Simulation summary

Calculations on the Vac_S^0 defect (site 2 of 4) in MoW3S8 (Imm2) (24-atom cell) with HSE06@PBE yield a computed largest eigenvalue gap in the neighborhood of the Fermi level of 0.976 eV and a computed electronic gap between occupied and empty levels of 0.976 eV. Experimentally, Mo0.25W0.75S2 (alloy, P63/mmc) has a band gap of 2.27 eV (1 layer, 300 K, scanning tunnelling spectroscopy). Calculations on a (100) slab of Ga5As4Sb (Imm2) (4.1 Å film) with PBEsol yield an electron affinity of 3.80 eV. With PBEsol, we obtain for NiTeSe (P3m1) an E_form of -0.30 eV/atom. Calculations on the C_i^0 defect in NiPS3 (C2/m) (30-atom cell) with r2SCAN+rVV10 yield a cell spin magnetic moment of 0.000 μB and a largest local magnetic moment (spin contribution) of 1.365 μB. Calculations on a (010) slab of GaAl5Sb6 (Cm) (19.8 Å film) with PET-OMat-S (machine-learned potential) yield a surface formation energy of 0.54 J/m². With PBE, we obtain for Cu3CdMg2O6 (Cm) an average distance between Cu and its 4 nearest neighbours of 1.981 angstrom. With PBEsol, we obtain for a (001) slab of rutile SnO2 (9.6 Å film) an electron affinity of 5.98 eV. Experimentally, SnO2 (P42/mnm) has an electron affinity of 4.8 eV. Calculations on rock-salt AlAs (Fm-3m) with PBEsol yield a density of states N(E) averaged over approximately E_F ± 0.4 eV of 0.361 states/eV per atom. With PBEsol, we obtain for a nanosheet of Y2C2IBr a computed bandgap energy of 0.00 eV. Calculations on a (0001) slab of hcp Fe (3.8 Å film) with LDA (remark: doubtful) yield a density of states N(E) averaged over approximately E_F ± 0.2 eV of 1.820 states/eV per atom. Calculations on Ir3CaSrO8 (R3m) with PBEsol (remark: doubtful: the average over energy may be far from the value at the Fermi level itself, and can even change the other way) yield a density of states N(E) averaged over approximately E_F ± 0.4 eV of 0.470 states/eV per atom. Calculations on MoP2 (C2/m) with LDA (remark: doubtful: it includes the strain energy of another functional's geometry) yield an E_form of -0.61 eV/atom. Calculations on a nanosheet of BN (P-6m2) (3 layers) with LDA yield a valence band maximum below the vacuum level of 6.06 eV. With r2SCAN, we obtain for the Ga_B^0 defect (site 2 of 5) in GaAlLu2B8 (Amm2) (24-atom cell) an average outward displacement of the defect's nearest neighbors of 0.211 angstrom and a maximum host-atom displacement of 0.257 angstrom. With LDA, we obtain for the Br_S defect (site 2 of 4) in ReMo3S4Se4 (Pm) (25% Br) a density of states N(E) averaged over approximately E_F ± 0.4 eV of 0.206 states/eV per atom. Calculations on the (11-20) surface of wurtzite BeTe (P63mc) (16.0 Å film) with r2SCAN (remark: doubtful: it includes the strain energy of another functional's geometry) yield a surface formation energy of 0.40 J/m². With PET-OMAD-S (machine-learned potential), we obtain for PbSi3Ge4 (P-43m) a V/N of 23.4 Å³/atom. With MACE-MPA-0 (machine-learned potential), we obtain for CaMg3CdO5 (Imm2) an E_form of -2.45 eV/atom. With PBE+D3(BJ), we obtain for the Cl_S defect (site 1 of 4) in MoWS4 (P-3m1) (12.5% Cl) a unit-cell parameter a of 3.140 angstrom, a c lattice constant of 24.57 angstrom, a ⟨d_NN⟩ (dopant site, 3-fold coordination) of 2.575 angstrom and a volume change per atom of 0.876 %. Calculations on the Vac_I^0 defect in B1 NaI (32-atom cell, Na-rich) with PBEsol yield a formation energy of 0.80 eV. Calculations on a (001) slab of CrB-type CaSi (3.9 Å film) with r2SCAN yield a WF of 2.83 eV. With HSE06, we obtain for a nanosheet of Zn2MnMgCl8 a computed bandgap energy of 4.87 eV. With r2SCAN+rVV10, we obtain for a neutral Te-on-Se antisite (site 5 of 5) in Ga6TeSe5 (Cm) (36-atom cell) a computed largest eigenvalue gap in the neighborhood of the Fermi level of 0.987 eV and a computed electronic gap between occupied and empty levels of 0.987 eV. Calculations on a film, in (111) orientation, of Pt3Sc (about 9 Å thick, with La for the outermost Sc) with PBE yield an avg. NN distance r_NN of 2.807 angstrom, a thickness d from the bottommost to the topmost atom of 8.287 angstrom and a distance from a substituted site to the nearest host atom in the film of 2.918 angstrom. Calculations on a nanosheet of WTaS2Te2 (Cm) (2 layers) with rev-vdW-DF2 (remark: doubtful) yield a WF of 5.72 eV. Calculations on a (100) slab of InSc2YN4 (I4/mmm) (11.6 Å film) with LDA yield a computed bandgap energy of 0.89 eV. With PBEsol, we obtain for the (100) surface of CsCrCl3 (C2/m) (18.6 Å film) (remark: not the ground state) a largest local magnetic moment (spin contribution) of 3.306 μB. With SevenNet-l3i5 (machine-learned potential), we obtain for NiTiSi4 (R-3m) a V/N of 15.0 Å³/atom. Calculations on Cd3Na2SeS3 (R3m) with HSE06@PBE yield a computed bandgap energy of 2.12 eV. With LDA, we obtain for ZnMg2O3 (P-3m1) (under +1.2% of biaxial strain in the (0001) plane ({111} on the underlying cubic axes)) a unit-cell parameter a of 2.998 angstrom and a c lattice constant of 7.166 angstrom. With LDA, we obtain for the In_Pb defect in orthorhombic PbO (1 in 16) a cell spin magnetic moment of 1 μB and a largest local magnetic moment (spin contribution) of 0.549 μB. Calculations on a (001) slab of orthorhombic TaNaO3 (Pnma) (5.5 Å film) with PBEsol yield a surface formation energy of 1.02 J/m².